First-principles data

MgSnS3 (P1) was studied in LDA (remark: doubtful: it includes the strain energy of another functional's geometry), where its ΔHf equals -0.81 eV/atom.
Within MACE-MPA-0 (machine-learned potential), Si5Ge7 (Cm) is found to have a ΔHf of 0.01 eV/atom.
In experiments on SrHfO3 (Pnma), the formation enthalpy is -1784 kJ/mol (298 K, Kubaschewski's thermochemical tables). cubic SrHfO3 (Pm-3m) was studied in PBE (remark: doubtful: it includes the strain energy of another functional's geometry), where its ΔHf equals -3.37 eV/atom.
In experiments on HGaO2 (Pnma), the formation enthalpy is -705.1 kJ/mol (powder, from solubility measurements and heat-capacity entropy). HGaO2 (Pa-3, no. 205) was studied in MACE-MPA-0 (machine-learned potential), where its ΔHf equals -1.61 eV/atom.
Within PET-OMAD-S (machine-learned potential), Hg5S4Se (I-4m2) is found to have a ΔHf of -0.19 eV/atom.
SnTiMoTe6 (Cm, no. 8) was studied in revPBE (remark: doubtful: it includes the strain energy of another functional's geometry), where its ΔHf equals -0.29 eV/atom.
AuCu9Sn2 (P3m1, no. 156) was studied in SevenNet-l3i5 (machine-learned potential), where its ΔHf equals 0.22 eV/atom.
Experiment gives HfAl (Cmcm) a formation enthalpy of -79.79 kJ/mol (direct synthesis calorimetry). HfAl (P4/mmm, no. 123) was studied in PET-OMat-S (machine-learned potential), where its ΔHf equals -0.35 eV/atom.